When DyVO4 (I41/amd) is measured, the bulk modulus is 140 GPa (from the elastic constants). When DyVO4 (I41/amd) is calculated with r2SCAN+rVV10, the bulk elastic modulus is 151 GPa.
We ran the study of doping limits (r2SCAN, against HSE06's band edges) on B1 GaN and found that its E_pin(p-type) − E_VBM is 0.93 eV and its depth of the n-type pinning level below the bottom of the conduction band is -0.18 eV.